Calculated properties

- NaCuS$_2$ (space group Pnnm, No. 58): r2SCAN+rVV10 K$_0$ 40 GPa
- ScCoSi (space group Pnma, No. 62): r²SCAN E$_{form}$ -0.78 eV atom⁻¹
- Ba$_2$Sc$_2$Ge$_2$O (space group I4/mmm, No. 139): r2SCAN+rVV10 elastic shear modulus 35 GPa, Young's modulus (Y) 83 GPa
- Lu2Mo3O12 (space group C2/c): r²SCAN magnetic moment 0.00 μB per atom
- Tl$_2$Hg$_3$Te$_4$ (space group C2/c, No. 15): G0W0 with spin-orbit coupling computed band gap 1.28 eV [experiment: optical gap 0.9 eV (at an unstated temperature)]
- yttrium trifluoride (space group P$\bar{3}$c1, No. 165): r2SCAN+rVV10 magnetic moment 0.00 μB per atom
- Hf$_{10}$In$_3$Sb$_3$ (space group P$\bar{6}$2m, No. 189): r²SCAN K$_0$ 120 GPa
- MgZr3Ni8 (space group R3m): r²SCAN atomic volume 13.4 Å3/atom
- Li2ZnCl4 (space group Pnma): r2SCAN+rVV10 D$_{calc}$ 2.64 g/cc, E$_{hull}$ (compound itself excluded from the hull) -2 meV/atom, cohesive energy E$_c$ 3.28 eV atom⁻¹
- scandium oxysulphide (space group P6$_3$/mmc, No. 194): HSE computed band gap 3.16 eV
- Ag$_3$ZnAl$_2$ (space group Pmmn, No. 59): r2SCAN+rVV10 E$_{form}$ -0.04 eV atom⁻¹
- Dy2InSi2 (space group Pbam): r²SCAN D$_{calc}$ 7.57 g/cc, E$_{hull}$ (compound itself excluded from the hull) 12 meV/atom, DOS at E$_F$ 0.29 per eV per atom
- full-Heusler Sr$_2$AuBi(110) surface: r2SCAN+rVV10 E$_{surf}$ 0.67 J/m²
- Nd$_2$Au$_5$Zn$_5$(111) surface (space group Pmmm, No. 47): r²SCAN work function φ 4.19 eV
- ZrRh2Si2 (space group I4/mmm): r²SCAN magnetic moment 0.00 μB per atom
- LaNiAl$_6$(001) surface (space group P4/mmm, No. 123), no spin: r²SCAN E$_{surf}$ 1.25 J/m²
- Sr$_2$PdO$_3$ (space group Immm, No. 71): HSE computed band gap 2.05 eV
- Sc$_3$In$_2$Ga (space group P4/mmm, No. 123): r²SCAN elongation of the crystal's equilibrium form 1.18, flatness of the minimum-surface-energy crystal shape 1, average surface energy of the equilibrium crystal shape 1.135 J/m², formation energy of a 5 nm nanoparticle -0.384 eV atom⁻¹, sphericity (Wulff construction) 0.91
- Al$_2$BiAs (space group I$\bar{4}$2d, No. 122), neutral Vac$_{Al}$ center: r2SCAN+rVV10 net magnetic moment of the vacancy supercell relative to the pristine supercell 0.00 Bohr magnetons
- Cd$_4$ZnS$_5$ (space group I$\bar{4}$m2, No. 119): HSE computed band gap 2.28 eV
- Ca$_3$PbSe$_4$ (space group Pmmm, No. 47): r2SCAN+rVV10 K$_0$ 54 GPa
- Ni$_5$IrGa$_2$ (space group Pbam, No. 55): r2SCAN, from the Fermi surface mean plasma frequency 3.49 eV
- MgAl2Se2S2 (space group R-3m), interstitial S: the study of a defect in DD-RSH-CAM (with r2SCAN+rVV10's lattice and size correction) E$_C$ − E$_D$ (DD-RSH-CAM) 2.85 eV, DD-RSH-CAM acceptor ionisation energy of the defect, measured from the valence band edge 2.85 eV, deepest defect level from the nearest band edge (DD-RSH-CAM) 1.15 eV
- La$_3$ScO$_6$ (space group R$\bar{3}$, No. 148): DD-r2SCANH with spin-orbit coupling difference between the lowest direct and fundamental band gaps (E$_{dir}$ − E$_g$) in DD-r2SCANH 0.01 eV